Task: estimate the PBEsol+U result for Pb2TiZrO6 in P4mm.
Answer: calculated band gap 2.03 eV

Q: What does GGA-PBEsol give for BaScAgS₂Te in Cmcm?
A: The volume is 25.7 Å³/atom.

Q: What does r2SCAN+D3(BJ) give for AlPTeSe3 in P1?
A: The energy of formation is -0.37 eV/atom.

Q: What does GGA-PBEsol give for SrMg₄AsP₇ in P1?
A: The mean electron mass is 0.36 m_e.

Q: What does MACE-MPA-0 (machine-learned potential) give for ZnCd₃As₈ in P-3m1?
A: The volume is 22.4 Å³/atom.

Task: estimate the HSE06 hybrid DFT result for SnSi₃ in Pmmn (remark: without LO-TO splitting).
Answer: top optical phonon 506 cm-1

Task: estimate the MACE-MPA-0 (machine-learned potential) result for Ga₃Al₂As₃P₂ in Cm.
Answer: volume 22.4 Å³/atom

Task: estimate the GGA-PBEsol result for Rb₄BeP₂ in R-3m.
Answer: bulk modulus 17 GPa

Task: estimate the r2SCAN meta-GGA result for Cu₃GeS₄ in I-42m.
Answer: phonon-limited resistivity at 300 K 31.6 μΩ cm

Task: estimate the SevenNet-0 (machine-learned potential) result for MgZn₄Se₂Te₃ in I-4m2 (remark: without LO-TO splitting).
Answer: top optical phonon 267 cm-1

Experimentally, GaSe (P63/mmc) has a highest zone-centre phonon of 306.4 cm⁻¹ (hexagonal layered (beta), single crystal, Raman scattering).
Q: What does rVV10 give for β-GaSe in P6₃/mmc (remark: without LO-TO splitting)?
A: The top optical phonon is 288 cm-1.

Q: What does LC-ωPBE give for In2GaAlSb2P2 in P1?
A: The calculated smallest direct gap is 5.610 eV.

Task: estimate the r2SCAN+D3(BJ)-ATM+SOC result for BiTeF in P3m1 (+0.8% uniaxial strain along [11-20]).
Answer: energy relative to the unstrained cell 0.303 meV/atom and uniaxial stress, positive in tension 0.479 GPa

Experimentally, ZnMoO4 (P2/c) has a band gap of 3.22 eV (wolframite).
Task: estimate the r2SCAN0+SOC result for ZnMoO4 in P2/c.
Answer: calculated smallest direct gap 4.568 eV

Q: What does r2SCAN meta-GGA give for BaCuIn in P-6m2?
A: The lowest optical phonon at the zone centre (negative if imaginary) is 87.20 cm⁻¹.

Task: estimate the SevenNet-0 (machine-learned potential) result for Cu2POF5 in Imm2 (remark: without LO-TO splitting).
Answer: top optical phonon 813 cm-1

Task: estimate the r2SCAN+rVV10 result for VIrGa in I4mm.
Answer: resistivity times mean free path, ρλ (in the basal plane) 13.48 10⁻¹⁶ Ω m² and resistivity times mean free path, ρλ (along c) 7.908 10⁻¹⁶ Ω m²

Q: What does r2SCAN meta-GGA give for Li₂AgBiF₆ in R3?
A: The volume is 11.8 Å³/atom.

Task: estimate the r2SCAN meta-GGA result for Y3Sc2InN6 in C2/m (+3.6% uniaxial strain along [010]) (remark: doubtful).
Answer: mean electronic relative permittivity 8.610 and long-wavelength refractive index (mean over directions) 2.934

Task: estimate the vdW-DF3-opt1 result for Mg₂Hg₂Se₃Te in R3m.
Answer: calculated band gap 0.00 eV

Measurements on ZrGe (Pnma) find a band gap of 0 eV (metallic, no gap).
Task: estimate the rev-vdW-DF2 result for ZrGe in P2₁/m.
Answer: calculated band gap 0.00 eV

Task: estimate the GGA-PBEsol result for RbCsAu₄P₂ in I-4m2.
Answer: mean electron mass 0.15 m_e

Task: estimate the r2SCAN meta-GGA result for CaGeP₂O₈ in C2/m.
Answer: energy of formation -2.57 eV/atom

Task: estimate the HSE06 hybrid DFT result for LuZr₄ in I4/m.
Answer: bulk modulus 76 GPa

Task: estimate the DFT-LDA result for ZrTiSnS₆ in Cm (remark: doubtful: it includes the strain energy of another functional's geometry).
Answer: energy of formation -1.16 eV/atom

Q: What does TM give for ScZrRhCu in F-43m?
A: The volume is 17.0 Å³/atom.

Task: estimate the r2SCAN meta-GGA result for SrGa₂S₂Se₂ in Cccm.
Answer: hole mass (harmonic mean over directions) 0.766 m_e

When Pd3B (Pnma) is measured, the resistivity is 10 μΩ cm (293 K).
Task: estimate the GGA-PBEsol result for Pd3B in P6322.
Answer: resistivity from phonons at 300 K (in the basal plane) 11.19 μΩ cm, resistivity from phonons at 300 K (along c) 8.127 μΩ cm, electron-phonon coupling constant λ 0.245 and electrons' mean free path at 300 K 12.61 nm

Q: What does EV93 give for Ga2AlB3N2P4 in Cm?
A: The mean electron mass is 0.27 m_e.

Q: What does r2SCAN meta-GGA give for Sn₃Ge₃Se₄Te₂ in Cm (remark: doubtful)?
A: The mean electron mass is 0.17 m_e.

Task: estimate the r2SCAN meta-GGA result for ScZnAlO4 in R3m (-1.2% uniaxial strain along [0001]).
Answer: mean transverse strain 0.385 %

Task: estimate the GGA-PBEsol result for Zr₄AgZn₃ in P4/mmm (remark: without LO-TO splitting).
Answer: top optical phonon 188 cm-1